First-principles data

- hexagonal AcN3Zn3 [P6_3/m, No. 176]: DD-RSH-CAM with spin-orbit coupling offset of the lowest direct gap above the band gap calculated with DD-RSH-CAM 0.00 eV
- AuCu3-type Pt3Y: r2SCAN mean atomic volume 17.2 A^3/atom; vs observed: volume 16.84 Å³/atom (diffraction)
- La3Tl5 [Cmcm]: r2SCAN+rVV10 density 10.10 g/cm3, E_compound − E_competing phases -43 meV atom⁻¹, atomisation energy per atom 3.62 eV atom⁻¹, electronic density of states at the Fermi level N(EF) 0.59 per eV per atom
- monoclinic AsNa3O2S2 [Cm, No. 8], gap: G0W0: the Bethe-Salpeter equation (on r2SCAN's bands, from G0W0's gap) calculated optical gap (first bright exciton, based on the G₀W₀ band gap) 4.82 eV
- orthorhombic Au4Ba [Cmcm, No. 63]: r2SCAN formation energy from the elements -0.53 eV atom⁻¹
- Cs2PdCl2F3 [I4/mmm]: a learned potential, harmonic, on a structure that the potential relaxed and DFT didn't lowest zone-center optical phonon frequency (MLIP, imaginary shown as negative) 2 cm^-1, maximum phonon frequency at Γ from a machine-learned interatomic potential (no NAC) 601 cm^-1, lowest vibrational wavenumber among modes that double the unit cell (machine-learned force field, negative when imaginary) -21 cm^-1, largest imaginary phonon frequency from a machine-learning potential (given as negative, 0 if none) -21 cm^-1, phonon ω_max (MLIP) 616 cm^-1
- rhombohedral BaCN2 [R-3c, No. 167]: r2SCAN+rVV10 calculated bandgap 2.31 eV
- tetragonal FNZn2 [I-42d, No. 122]: r2SCAN+rVV10 density 5.23 g/cm3, E_compound − E_competing phases 21 meV atom⁻¹, atomisation energy per atom 3.27 eV atom⁻¹